First-principles data

compound; space group; system; functional; remark; result; experiment
β-tridymite silica; -; (10-10) biaxial strain, ε = +0.8%; PBE+D3(BJ); doubtful; reciprocal of the direction-averaged inverse hole effective mass 1.463 m0; -
Ni6TaGeSi; P-6; -; PW91; -; theoretical energy gap 0.00 eV; -
La2Co2O3Se2; I4/mmm; ferromagnetic configuration; DFT (r2SCAN); -; "density of states within about 0.2 eV of the Fermi energy 0.222 states/eV per atom; near-E_F spin polarization -94.90 %; largest atomic spin magnetic moment 2.508 Bohr magnetons"; La2Co2O3Se2 (I4/mmm): ordered moment = 3.29 μB (for Co, neutron powder diffraction)
rhombohedral tungsten disulfide; -; -; rev-vdW-DF2; -; "modulus of rigidity (Hill average) 42.36 GPa; VRH Young's modulus 102.7 GPa; relative energy vs. the 2H polytype 0.87 meV atom⁻¹; Poisson's ratio (Voigt–Reuss–Hill average) 0.212"; WS2 (P63/mmc): Young's modulus = 302.4 GPa (monolayer)
Ga2TeSe; P4/mbm; -; PET-MAD-S 1.6 (machine-learned potential); -; "highest Γ-point phonon frequency of the simulation cell 261.5 cm^-1; energy difference ΔE with respect to the Fmmm ordered configuration -6.953 meV atom⁻¹"; -
alpha-aluminium fluoride; -; -; optB88-vdW; -; mean atomic volume 10.7 Å^3/atom; volume = 10.92 Å³/atom (diffraction)
PZT 50/50; R3m; -; DFT (PBE); -; ΔE (vs. P4/mmm phase) -35.27 meV atom⁻¹; -
InAlO3; R3m; (11-20) biaxial strain, ε = -1%; HSE06@PBE; -; theoretical minimum direct band gap 4.191 eV; -